We ran PBEsol on Ca3GeO in Pm-3m (on the lattice of Ca3PbO) and found that its average nearest-neighbor distance ⟨d<sub>NN</sub>⟩ is 2.602 angstrom and its mean bond length between the Ge site and its 12 nearest neighbours is 3.398 angstrom.
When Li1 Na1 Se1 in F-43m, No. 216 (-2.25% biaxial strain in the (001) plane) is calculated with LDA, the directional harmonic mean hole mass ⟨1/m<sub>h</sub>*⟩⁻¹ is 0.644 m0, the E<sub>strained</sub> − E<sub>unstrained</sub> is 4.507 meV atom⁻¹ and the direction-averaged in-plane stress σ<sub>ip</sub> (positive for tension) is -1.523 GPa.
We ran LDA (VWN) on NaCl-type tin arsenide (+2.4% shear strain between [110] and [001]) (remark: doubtful) and found that its density of electronic states g(E) within roughly 0.2 eV on either side of the Fermi level is 0.333 states/eV per atom.
We ran PBEsol on Mg2AsO5 in Pnnm (-2% uniaxial strain along [010]) and found that its a is 8.262 angstrom, its b-axis length is 8.221 angstrom, its lattice parameter c is 6.176 angstrom, its ρ is 3.222 g cm⁻³, its average nearest-neighbor distance ⟨d<sub>NN</sub>⟩ is 1.809 angstrom and its minimum first-shell coordination distance d<sub>min</sub> of As is 1.711 angstrom.
We ran LDA on hcp Fe in P63/mmc and found that its density of electronic states g(E) within roughly 0.2 eV on either side of the Fermi level is 1.135 states/eV per atom and its ⟨v<sub>F</sub>⟩ is 3.966 10⁵ m/s.
When Cu3 Pd3 Sb2 in R-3m, No. 166 (at 4 GPa) is calculated with PBE, the average volume per atom is 15 Å³/atom.
When silver tellurite (Ag<sub>2</sub>TeO<sub>3</sub>) in C2/m, No. 12 is calculated with PBEsol, the computed VBM–CBM gap is 0.9 eV.
When CuTe in F-43m is calculated with r²SCAN, the bulk modulus K is 62 GPa.
When Al1 In2 N4 Y1 in Cm, No. 8 is calculated with revPBE, the electron effective mass m* is 0.15 m0.
When cadmoselite (cadmium selenide) is calculated with PBE, the elastic modulus C<sub>33</sub> is 74.63 GPa, the elastic modulus C<sub>44</sub> is 12.65 GPa, the Poisson's ratio (Hill) is 0.353, the polycrystalline P-wave velocity is 3.499 km s⁻¹, the transverse acoustic velocity v<sub>T</sub> in polycrystalline form is 1.667 km s⁻¹ and the Debye temperature Θ<sub>D</sub> from the average sound velocity is 179.5 K. Experiment gives CdSe (P63mc) a C33 of 84.3 GPa, a C44 of 13.4 GPa (hexagonal, single crystal, 298 K), a Poisson's ratio of 0.37, a longitudinal speed of sound of 3.68 km/s (polycrystal, 295 K, ultrasonic pulse-echo), a transverse speed of sound of 1.54 km/s (single crystal, 300 K, piezoelectrically active shear mode) and a Debye temperature of 182 K.
We ran r²SCAN+rVV10 on N2 V1 Zr1 in P-6m2, No. 187 (remark: doubtful: it includes the strain energy of another functional's geometry) and found that its formation energy is -1.5 eV/atom.
When NbVO5 in Cm is calculated with PBEsol, the lowest Γ-point phonon frequency excluding acoustic modes (imaginary reported as negative) is 80.70 cm-1, the direction-averaged optical dielectric constant is 5.787 and the isotropically averaged refractive index n(λ → ∞) is 2.406.
When Fe5 Ni1 in Cmmm, No. 65 (+0.75% biaxial strain in the (001) plane) is calculated with EAM (force field), the average volume per atom is 11 Å³/atom.
When Mg4GeSiO8 in P3m1 (+2.25% biaxial strain in the (10-10) plane) is calculated with PBEsol, the average volume per atom is 11 Å³/atom.
When TaNbN2 in Imm2 is calculated with PET-OMat-S (machine-learned potential), the lowest Γ-point phonon frequency excluding acoustic modes (imaginary reported as negative) is 176.6 cm-1.
We ran PBE on Nb1 O10 Ta1 V2 in Pm, No. 6 (+2% uniaxial strain along [010]) and found that its a is 4.014 angstrom, its b-axis length is 3.808 angstrom, its lattice parameter c is 12.33 angstrom, its ρ is 4.720 g cm⁻³, its average nearest-neighbor distance ⟨d<sub>NN</sub>⟩ is 1.796 angstrom and its minimum first-shell coordination distance d<sub>min</sub> of Ta is 1.837 angstrom.
We ran PBE on Mn2AlAs in P21 and found that its a is 4.712 angstrom, its b-axis length is 4.729 angstrom, its lattice parameter c is 4.811 angstrom, its ρ is 6.571 g cm⁻³, its average nearest-neighbor distance ⟨d<sub>NN</sub>⟩ is 2.398 angstrom and its interaxial angle β in the conventional cell is 93.13 °.
We ran PBE on As2 Ga3 N1 in P3m1, No. 156 and found that its density of electronic states g(E) within roughly 0.2 eV on either side of the Fermi level is 0.103 states/eV per atom, its isotropic shear modulus μ (Hill approximation) is 34.41 GPa, its Hill-averaged Young's modulus is 89.20 GPa, its elastic modulus C<sub>11</sub> is 111.4 GPa, its elastic modulus C<sub>12</sub> is 59.02 GPa and its elastic modulus C<sub>13</sub> is 39.04 GPa.
When C6 Si1 Ta5 V2 in R3m, No. 160 is calculated with vdW-DF-C09, the computed VBM–CBM gap is 0.0 eV.
We ran PET-OMAD-S (machine-learned potential) on Si2CGe in P3m1 (+1% biaxial strain in the (10-10) plane) and found that its E<sub>strained</sub> − E<sub>unstrained</sub> is 2.100 meV atom⁻¹ and its direction-averaged in-plane stress σ<sub>ip</sub> (positive for tension) is 2.301 GPa.
We ran optB88-vdW on As4 Mo3 Ta1 in P-6m2, No. 187 (+1% uniaxial strain along [0001]) and found that its computed VBM–CBM gap is 0.0 eV.
When Mo1 N1 W1 in I4<sub>1</sub>md, No. 109 (-2% uniaxial strain along [110]) is calculated with LAK, the density of electronic states g(E) within roughly 0.2 eV on either side of the Fermi level is 0.579 states/eV per atom.
We ran LDA on Ga1 In1 O4 Zn1 in R3m, No. 160 and found that its computed VBM–CBM gap is 1.3 eV. As measured, Ga1 In1 O4 Zn1 (R-3m) has a band gap of 3.5 eV (single crystal).
We ran rVV10 on trigonal selenium (+3% biaxial strain in the (0001) plane) and found that its electron effective mass m* is 0.17 m0.
When Al1 Ga1 N2 in Pmn2<sub>1</sub>, No. 31 is calculated with PBEsol, the transverse acoustic velocity v<sub>T</sub> in polycrystalline form is 4.891 km s⁻¹ and the Debye temperature Θ<sub>D</sub> from the average sound velocity is 729.5 K.
When K1 Mo3 S3 in P6<sub>3</sub>/m, No. 176 (-1% biaxial strain in the (0001) plane) is calculated with PBEsol, the a is 8.640 angstrom, the lattice parameter c is 4.399 angstrom, the ρ is 4.941 g cm⁻³, the average nearest-neighbor distance ⟨d<sub>NN</sub>⟩ is 2.580 angstrom, the minimum first-shell coordination distance d<sub>min</sub> of S is 2.457 angstrom and the maximum first-shell bond length around sulfur is 2.563 angstrom. In experiments on unstrained K1 Mo3 S3 (P63/m), a = 8.76, c = 4.42 Å.
We ran WC on O4 V1 W1 in Cmmm, No. 65 (-2.4% uniaxial strain along [100]) and found that its net magnetization is 0.3 μ_B/atom.
We ran PET-OMat-S+D3(BJ) (machine-learned potential) on 4H-zinc sulphide in P6<sub>3</sub>mc, No. 186 (+1.6% biaxial strain in the (10-10) plane, other dimensions held) and found that its E<sub>strained</sub> − E<sub>unstrained</sub> is 5.211 meV atom⁻¹ and its direction-averaged in-plane stress σ<sub>ip</sub> (positive for tension) is 2.628 GPa.
We ran PW91 on platinum dialuminide (PtAl<sub>2</sub>) in I4/mmm, No. 139 (-3% biaxial strain in the (001) plane, other dimensions held) and found that its lowest Γ-point phonon frequency excluding acoustic modes (imaginary reported as negative) is 192.6 cm-1.
We ran PBEsol on Ni1 Ru1 in R-3m, No. 166 and found that its ρ is 11.02 g cm⁻³, its average nearest-neighbor distance ⟨d<sub>NN</sub>⟩ is 2.557 angstrom, its a is 2.587 angstrom, its lattice parameter c is 12.45 angstrom and its mean bond length between the Ru site and its 12 nearest neighbours is 2.572 angstrom.
When Ge1 Mo1 Si1 in P4/mmm, No. 123 (+1.5% biaxial strain in the (001) plane) is calculated with PBEsol, the average volume per atom is 14 Å³/atom.
When Cu1 Ga1 Ru1 in I4mm, No. 107 is calculated with PBEsol, the formation energy is 0.0 eV/atom.